At the PBEsol level, NiAl [R-3m] (+1.6% uniaxial strain along [1-100]) shows an average volume per atom of 12.3 A^3/atom. Experimentally, unstrained NiAl (Pm-3m) has a volume of 11.96 Å³/atom (diffraction).
At the rev-vdW-DF2 level, SnSb2S2Te2 [R3m] (+1.2% biaxial strain in the (0001) plane) shows an average volume per atom of 28.3 A^3/atom.
At the LDA level, GaN [P-6m2] (remark: doubtful: it relaxed to a cell whose proportions differ from the given one's by over 8%) shows an average volume per atom of 12.6 A^3/atom. As measured, GaN (P63mc) has a volume of 11.52 Å³/atom (diffraction).
At the PW91 level, Cd [Fm-3m] shows an average volume per atom of 22.6 A^3/atom. Experiment gives Cd (P63/mmc) a volume of 21.59 Å³/atom (diffraction).
At the PET-OMat-S (machine-learned potential) level, CdNi2O4 [Fd-3m] shows an average volume per atom of 11.6 A^3/atom.
According to SevenNet-0 (machine-learned potential), CoV2 [Fm-3m] has an average volume per atom of 14.2 A^3/atom.
According to PET-MAD-S 1.6 (machine-learned potential), Ga3AlN4 [Cm] (+3% biaxial strain in the (100) plane) has an average volume per atom of 11.6 A^3/atom.
At the r²SCAN level, V2GeO4F2 [Pnma] shows an average volume per atom of 11.3 A^3/atom. Measurements on it find a volume of 11.33 Å³/atom (diffraction).